{"compound": "Sr4Mn2NCl9", "space_group": "P-421m", "method": "r2SCAN+U+rVV10", "mean atomic volume [Å^3/atom]": 25.5}
{"compound": "Ti2TaO6", "space_group": "C2/m", "method": "r2SCAN+U", "bulk modulus B [GPa]": 246}
{"compound": "ordered Mg0.75Zn0.25O", "space_group": "P-6m2", "method": "r2SCAN", "net magnetic moment μ [μB/atom]": 0.00}
{"compound": "Y3RuSb6", "space_group": "Pmmn", "method": "r2SCAN+rVV10", "net magnetic moment μ [μB/atom]": 0.00}
{"compound": "Mn2Co2Si", "space_group": "R-3m", "method": "r2SCAN", "bulk modulus B [GPa]": 160}
{"compound": "ZnAl2Si2", "space_group": "P42/nmc", "method": "r2SCAN", "net magnetic moment μ [μB/atom]": 0.00}
{"compound": "Tl4In2TeSe4", "space_group": "Cmc21", "method": "HSE06+D3", "mean atomic volume [Å^3/atom]": 30.3}
{"compound": "Mn4NbN4", "space_group": "P-42m", "method": "r2SCAN", "mean atomic volume [Å^3/atom]": 12.7}
{"compound": "GdBi3O6", "space_group": "Cm", "method": "r2SCAN+rVV10", "formation enthalpy [eV/atom]": -1.96}
{"compound": "Cu2IrO4", "space_group": "P4122", "method": "r2SCAN", "largest atomic magnetic moment [μ_B]": 0.79, "net magnetization [T]": 0.46, "unsigned degree of spin polarisation at EF [%]": 97, "energy gain of the FM state over the most stable alternative spin configuration [meV per magnetic atom]": 12}
{"compound": "Cu2RuS3", "space_group": "Pca21", "method": "r2SCAN+rVV10", "mean atomic volume [Å^3/atom]": 14.6}
{"compound": "LiCuV2O6", "space_group": "P-1", "method": "r2SCAN+U", "volumetric mass density [g/cm^3]": 3.94}
{"compound": "IrCdIn", "space_group": "Pmmm", "method": "r2SCAN+rVV10", "formation enthalpy [eV/atom]": -0.17}
{"compound": "CsPbBi", "space_group": "Pnma", "method": "r2SCAN", "mean atomic volume [Å^3/atom]": 48.6}
{"compound": "SrBiVO5", "space_group": "P1", "method": "r2SCAN+rVV10", "mean atomic volume [Å^3/atom]": 15.1}
{"compound": "Ni2Mo6N9", "space_group": "P63/mcm", "system": "double counting: fixed, bands: r2scan, kelvin: 600", "method": "r2SCAN+DMFT at 600 K with a fixed double counting", "DMFT magnetic-ion character of the band-edge states (lesser of the two edge values, 0 if there is no gap or a broad band defines it) [%]": 0.00}
{"compound": "Bi2Ni2S5", "space_group": "P21/m", "method": "r2SCAN+rVV10", "largest atomic magnetic moment [μ_B]": 1.27, "net magnetization [T]": 0.00, "unsigned degree of spin polarisation at EF [%]": 0.00}
{"compound": "Ga2TiS5", "space_group": "P21/m", "method": "r2SCAN+rVV10", "formation enthalpy [eV/atom]": -1.03}
{"compound": "Mn3Sn", "space_group": "Pmmn", "method": "r2SCAN+rVV10", "mean atomic volume [Å^3/atom]": 15.9, "lab value": "Mn3Sn (P63/mmc): volume 15.77 Å³/atom (diffraction)"}
{"compound": "Cu2ZnGe2", "space_group": "I41/amd", "method": "r2SCAN", "net magnetic moment μ [μB/atom]": 0.00}
{"compound": "AlTiTaN4", "space_group": "Imma", "method": "r2SCAN", "formation enthalpy [eV/atom]": -1.43}
{"compound": "AuSi", "space_group": "Cmcm", "method": "the learned potential PET-MAD, at its own relaxed structure and not DFT's", "MLIP-relaxed volume [Å^3/atom]": 27.29, "E_f (MLIP energies, MLIP-relaxed geometries) [eV/atom]": 0.271, "MLIP energy above competing phases (MLIP-relaxed structures) [meV per atom]": 273}
{"compound": "CuSc2Te2F4", "space_group": "Amm2", "method": "r2SCAN+rVV10", "mean atomic volume [Å^3/atom]": 20.2}
{"compound": "Ga2CrO5", "space_group": "P2/m", "method": "r2SCAN+U", "formation enthalpy [eV/atom]": -2.10}